Simulation summary

With HSE06@PBE, we obtain for Mg5CdO6 (C2/m) (+1.5% biaxial strain in the (001) plane, other dimensions held) a calculated min. direct gap of 4.342 eV.
Calculations on ordered Cd0.5Zn0.5Se (R3m) with PBEsol+D3 yield a wavenumber of the lowest-lying optical phonon at the Brillouin zone centre (negative if imaginary) of 37.69 cm-1.
With DFT (PBEsol), we obtain for O9Pb3TiZr2 (Pm) (biaxially strained by -1% in the (001) plane) a calculated band gap Eg of 2.58 eV.
Calculations on AsAuClIn (Pmn2_1) with PBE+D3(BJ) yield an average volume per atom of 23.1 Å³ per atom.
Calculations on beta-tin Si (I4_1/amd) (-2.4% axial strain in the [110] direction) with DFT (PBEsol) yield a lattice constant a of 4.720 Å, a cell parameter along the c axis of 2.659 Å, a crystallographic density Dx of 3.151 g/cm3, an average nearest-neighbor distance of 2.452 Å, a shortest Si nearest-neighbour distance of 2.452 Å and a first-shell Si bond distance (max.) of 2.659 Å. Measurements on unstrained Si (phase not stated) find a density of 2.33 g/cm³ (p+ diffused layer).
With vdW-DF-cx, we obtain for FeNi (R-3m) a density of states within about 0.2 eV of the Fermi energy of 0.903 states/eV per atom, a Fermi velocity averaged over the Fermi surface of 3.491 10⁵ m/s, a spin polarization around the Fermi energy of -46.86 %, a largest local magnetic moment (spin contribution) of 2.450 Bohr magnetons and an E − E(CsCl-type) of -86.06 meV per atom. When Fe0.5Ni0.5 (alloy, Fm-3m) is measured, the ordered moment is 2.54 μB (single crystal, for Fe, 300 K, disordered, neutron scattering).
Calculations on hexagonal close-packed Al with MEAM (force field) yield an elastic constant C44 of 26.80 GPa, a ν_VRH of 0.319, an isotropic aggregate VP of 6.706 km/s, a polycrystalline shear wave velocity of 3.458 km/s and a Debye characteristic temperature from elastic data of 451.4 K. Experimentally, Al (856-layer polytype, Fm-3m) has a Debye temperature of 420 K (calorimetric, from temperature where cv = 2.856R). Experimentally, Al (Fm-3m) has a Poisson's ratio of 0.35 (polycrystal, 295 K), a longitudinal speed of sound of 6.26 km/s (polycrystal, 293 K) and a transverse speed of sound of 3.04 km/s (polycrystal, 295 K).
Calculations on Ta3S2 (Aem2) (-1.5% biaxial strain in the (100) plane) with DFT (PBE) yield a calculated band gap Eg of 0.00 eV.
With DFT (PBEsol), we obtain for AlGaO6Sc2 (P-6m2) an elastic constant C13 of 143.5 GPa, an elastic constant C33 of 294.0 GPa, an elastic constant C44 of 118.6 GPa, a ν_VRH of 0.296, an isotropic aggregate VP of 8.605 km/s and a polycrystalline shear wave velocity of 4.632 km/s.
With mBJ, we obtain for B2GaN2P (Cm) a mh* (harmonic average over directions) of 1.458 m₀.
With hybrid DFT (HSE06), we obtain for an atomically thin sheet of PtSe6Zr2 (fixed HfZr2Se6 cell) an E_vac − E_CBM of 4.53 eV.
Calculations on AsGa4PSb2 (Pm) with DFT (PBE) yield a wavenumber of the lowest-lying optical phonon at the Brillouin zone centre (negative if imaginary) of 49.35 cm-1.
With DFT (PBEsol), we obtain for CoOPdSe (R3m) an average volume per atom of 13.7 Å³ per atom.
With PET-OMat-S (machine-learned potential), we obtain for C5CrHf2Ti2 (R-3m) a G_VRH of 151.6 GPa, a Young's modulus E in the Hill approximation of 373.2 GPa, an elastic constant C11 of 429.5 GPa, an elastic constant C12 of 140.3 GPa, an elastic constant C13 of 131.7 GPa and an elastic constant C33 of 414.4 GPa.
Calculations on ordered Ta0.25Nb0.75N (Pmm2) (biaxially strained by +4.5% in the (001) plane) with DFT (PBEsol) yield a wavenumber of the lowest-lying optical phonon at the Brillouin zone centre (negative if imaginary) of 152.0 cm-1.
Calculations on Fe2CoPt (Pmm2) (+0.8% biaxial strain in the (001) plane) with MACE-MPA-0 (machine-learned potential) yield an average volume per atom of 12.9 Å³ per atom.
Calculations on CdMg2O6Zn3 (Pmmm) ((001) biaxial strain, ε∥ = +1.6%, ε⊥ = 0) with DFT (PBEsol) yield a calculated min. direct gap of 1.108 eV.
With DFT (PBEsol), we obtain for HgSeTeZn (P3m1) (biaxially strained by +1.5% in the (11-20) plane) a strain perpendicular to the (11-20) plane of -1.395 %.
Calculations on CuPt-ordered InGaP2 (R3m) with GFN1-xTB (tight binding) yield an average volume per atom of 24.1 Å³ per atom.
With DFT (r2SCAN), we obtain for InN6Sc4Y (Cm) ((100) biaxial strain, ε∥ = +2%, ε⊥ = 0) an elastic strain energy of 12.72 meV per atom and an avg. in-plane stress (+ = tension) of 8.223 GPa.
Calculations on AuCl (Fm-3m) with revPBE yield a density of states within about 0.2 eV of the Fermi energy of 0.203 states/eV per atom and a Fermi velocity averaged over the Fermi surface of 3.043 10⁵ m/s.
Calculations on TaNbW2Se8 (P-6m2) with rev-vdW-DF2 yield a formation energy per atom of -0.69 eV/atom.
Calculations on CuNiTi (I4mm) (+2% axial strain in the [110] direction) with DFT (LDA) yield an average transverse strain of -0.407 %.
Calculations on Al2FeLa3O9 (P4/mmm) (under 4 GPa) with DFT (r2SCAN) (remark: doubtful: the k-mesh, or the interpolation on it, may be too coarse) yield a net spin moment of 0.17 Bohr magnetons per atom.
Calculations on an atomically thin sheet of InSbSeTe2 with DFT (PBE) (remark: doubtful) yield an ionisation energy of 4.76 eV.
Calculations on BiVSe4 (P-6m2) with r²SCAN+rVV10 yield a density of states within about 0.2 eV of the Fermi energy of 0.444 states/eV per atom, a spin polarization around the Fermi energy of 23.40 % and a largest local magnetic moment (spin contribution) of 1.270 Bohr magnetons.
Calculations on La2ScLuO6 (Pm) (+0.5% uniaxial strain along [001]) with DFT (PBE) yield a first-shell Sc bond distance (max.) of 2.047 Å and an average transverse strain of -0.159 %.
Calculations on SnGeSi2O8 (Imm2) (+1.5% uniaxial strain along [010]) with HSE06@PBE yield a calculated band gap Eg of 4.59 eV.
Calculations on C4Ge2Si5Sn (Cm) (biaxially strained by +2.25% in the (010) plane) with DFT (LDA) yield a density of states within about 0.4 eV of the Fermi energy of 0.127 states/eV per atom.
With PET-OMat-S (machine-learned potential), we obtain for Al9Ir2 (P2_1/c) (-3.6% axial strain in the [001] direction) an elastic strain energy of 12.06 meV per atom and a uniaxial stress σ (positive in tension) of -6.551 GPa.
Calculations on BaCaO6Ti2 (P4/mmm) (-2% axial strain in the [001] direction) with PW91 yield a me* of 0.55 m₀.
With DFT (PBE), we obtain for Ca2Cl2N2Si (C2/m) (under 2 GPa) a crystallographic density Dx of 2.527 g/cm3, an average nearest-neighbor distance of 2.161 Å and a mean Ca-site bond distance (CN = 3) of 2.385 Å.